First-principles data

With r²SCAN, we obtain for In4P2AsSb [Amm2] an average volume per atom of 28.7 A^3/atom. Experiment gives MoN (P63mc) a volume of 10.01 Å³/atom (diffraction). Calculations on rock-salt MoN with PET-MAD-S 1.6 (machine-learned potential) yield an average volume per atom of 10.1 A^3/atom. As measured, TaLaO4 (Cmc21) has a volume of 13.61 Å³/atom (diffraction). Calculations on orthorhombic TaLaO4 with r²SCAN yield an average volume per atom of 13.7 A^3/atom. When unstrained FeTi (Pm-3m) is measured, the volume is 13.18 Å³/atom (diffraction). Calculations on CsCl-type FeTi (biaxially strained by +1.2% in the (001) plane) with EAM (force field) yield an average volume per atom of 14.2 A^3/atom. Calculations on SrBaAs [Imm2] with MACE-MPA-0 (machine-learned potential) yield an average volume per atom of 36.2 A^3/atom. Calculations on Cd3In2O6 [R3m] with GGA-PBE yield an average volume per atom of 15.8 A^3/atom. Experiment gives unstrained MgNaF3 (Pnma) a volume of 11.27 Å³/atom (275 K, diffraction). Calculations on perovskite MgNaF3 [Pnma] (uniaxial strain ∥ [100]: +1.5%) with GGA-PBEsol yield an average volume per atom of 11.3 A^3/atom. With GFN1-xTB (tight binding), we obtain for Ga2PAs [P3m1] an average volume per atom of 23.2 A^3/atom. With SevenNet-0 (machine-learned potential), we obtain for Cd3Mg2LiO8 [R3m] an average volume per atom of 13.2 A^3/atom. Calculations on Ta2SrCaO6 [P4/mmm] with GGA-PBE yield an average volume per atom of 13.0 A^3/atom. As measured, CrAuS2 (R3m) has a volume of 18.78 Å³/atom (diffraction). Calculations on CrAuS2 [R-3m] with MACE-MPA-0 (machine-learned potential) (remark: not the ground state) yield an average volume per atom of 17.8 A^3/atom. As measured, SiC (P63mc) has a volume of 10.36 Å³/atom (6-layer polytype, diffraction). With GGA-PBEsol, we obtain for 6H-SiC [P63mc] (started as P63mc) an average volume per atom of 10.5 A^3/atom. Calculations on Ca6N2PSb [P4/mmm] with PET-OMat-S (machine-learned potential) yield an average volume per atom of 22.1 A^3/atom. Calculations on Au5Ag6In3 [P3m1] (-1.5% biaxial strain in the (0001) plane) with PET-OMat-S (machine-learned potential) yield an average volume per atom of 19.0 A^3/atom. In experiments on BiSe (Fm-3m), the volume is 26.87 Å³/atom (diffraction). Calculations on BiSe [P2_1/c] with PBE+D3(BJ) yield an average volume per atom of 29.6 A^3/atom. With r²SCAN+SOC, we obtain for PdAgKBr4 [Pmmm] an average volume per atom of 29.9 A^3/atom. With GGA-PBEsol, we obtain for CoRh [P-6m2] (biaxially strained by -1.2% in the (10-10) plane) an average volume per atom of 12.1 A^3/atom. Calculations on VAlCa2O6 [Fm-3m] (at 6 gigapascals) with CHGNet 0.3.0 (machine-learned potential) yield an average volume per atom of 10.4 A^3/atom. Calculations on TaHfC2 [P4/mmm] (at 20 gigapascals) with r²SCAN yield an average volume per atom of 11.0 A^3/atom. When TiO2 (P42/mnm) at ambient pressure is measured, the volume is 10.41 Å³/atom (diffraction). With CHGNet 0.3.0 (machine-learned potential), we obtain for TiO2 [Pca21] (at 7.5 GPa) (remark: doubtful: this method may have relaxed the cell to another structure than the given one) an average volume per atom of 10.1 A^3/atom. Calculations on NbTa3Hf2C6 [Pm] (biaxially strained by -1% in the (001) plane) with r²SCAN yield an average volume per atom of 11.4 A^3/atom. Calculations on Pb2MnCa [I-4m2] (biaxially strained by +1% in the (001) plane) with GGA-PBE yield an average volume per atom of 27.2 A^3/atom. With MACE-MPA-0 (machine-learned potential), we obtain for In3PAs2 [I-4m2] an average volume per atom of 28.6 A^3/atom. Measurements on CaFCl (P4/nmm) find a volume of 17.23 Å³/atom (diffraction). Calculations on rorisite (CaFCl) [P4/nmm] with AM05 yield an average volume per atom of 17.1 A^3/atom. Calculations on AlFe2Mo [Fm-3m] with GGA-PBEsol (remark: not the ground state) yield an average volume per atom of 12.1 A^3/atom. With GGA-PBEsol, we obtain for VTiNb2O8 [Cm] (uniaxial strain ∥ [010]: -0.75%) an average volume per atom of 12.5 A^3/atom. Calculations on HgZnSSe [P3m1] with GGA-PBE yield an average volume per atom of 25.2 A^3/atom. With GGA-PBE, we obtain for Pd2Au [Immm] an average volume per atom of 16.2 A^3/atom. With GGA-PBEsol, we obtain for TiZrHf2O8 [Pm] (biaxially strained by -1.6% in the (001) plane) an average volume per atom of 10.8 A^3/atom. In the lab, unstrained AuCsSe (Cmcm) shows a volume of 35.34 Å³/atom (diffraction). With GGA-PBE, we obtain for AuCsSe [Cmcm] (biaxially strained by +2.25% in the (001) plane) an average volume per atom of 41.5 A^3/atom. Calculations on SnPbSc2O6 [Pmm2] with GGA-PBEsol yield an average volume per atom of 15.8 A^3/atom. Calculations on Cu2Pt [C2/m] (biaxially strained by +2% in the (001) plane) with PET-MAD-S 1.6 (machine-learned potential) yield an average volume per atom of 13.3 A^3/atom.